Simulation summary

## CaCN2 [R-3m, #166], under 2 GPa pressure
PET-OMat-S (machine-learned potential) results
mean atomic volume: 14.5 Å³/atom
expt.: CaCN2 (R-3m) at ambient pressure: volume 14.54 Å³/atom (diffraction)

## HfTaNb2C4 [I-4m2, #119]
DFT (PBEsol) results
ρ(300 K): 21.3 micro-ohm cm

## cristobalite-like GeSe2 [I-42d]
DFT (PBE) results
mean atomic volume: 29.6 Å³/atom

## NbWMo2 [Fm-3m, #225]
DFT-LDA results
mean density of states in a window of roughly ±0.2 eV centred on EF: 0.483 states/eV per atom
average band velocity magnitude at EF: 7.282 10⁵ m/s